{"formula": "Nb2NiS6", "sg": "C2/m, #12", "case": "neutral Nb vacancy (VNb), supercell of 27 atoms", "xc": "vdW-DF-cx", "density of states within about 0.4 eV of the Fermi level [states/eV per atom]": 0.319}
{"formula": "AgPb8Pd", "sg": "C222, #21", "xc": "EAM (force field)", "volume [Å³/atom]": 29.3}
{"formula": "B6P5As", "sg": "Cm", "case": "neutral P vacancy (site 4 of 5), 24-atom cell", "xc": "r²SCAN", "net spin moment of the cell [μB]": 0.998}
{"formula": "κ-Mo4O3Zr9", "case": "Ta substituting for Zr (TaZr) (14-fold site), 1 of 18 replaced", "xc": "HSE", "density of states within about 0.4 eV of the Fermi level [states/eV per atom]": 0.477}
{"formula": "CsLaTe2", "sg": "R3m, #160", "case": "As substituting for Te (AsTe) (site 1 of 2), 1 of 14 replaced", "xc": "r2SCAN+D4", "calculated widest gap near the Fermi level [eV]": 1.956, "calculated gap between filled and empty levels [eV]": 0.000}
{"formula": "In4MnS8Sn", "sg": "R3m, #160", "case": "neutral S vacancy (VS) (next to 3 In and 1 Sn), supercell of 28 atoms", "xc": "HSE12", "remark": "not the ground state; doubtful: the run may have ended in a false, metastable or unconverged electronic or spin state", "net spin moment of the cell [μB]": 7.757}
{"formula": "C4Ta3Ti", "case": "(11-20) film, film thickness ~8 Å, {110}-oriented with respect to the parent cubic axes, V in place of the outermost Ta", "xc": "GGA-PBEsol", "density of states within about 0.2 eV of the Fermi level [states/eV per atom]": 0.421}
{"formula": "4H-tin(IV) sulfide", "sg": "P63mc, #186", "case": "Pd substituting for Sn (PdSn), 1 of 8 replaced", "xc": "DFT-LDA", "calculated widest gap near the Fermi level [eV]": 0.950, "calculated gap between filled and empty levels [eV]": 0.950, "lab value": "undoped SnS2 (4-layer polytype, P63mc): band gap 2.22 eV (optical absorption)"}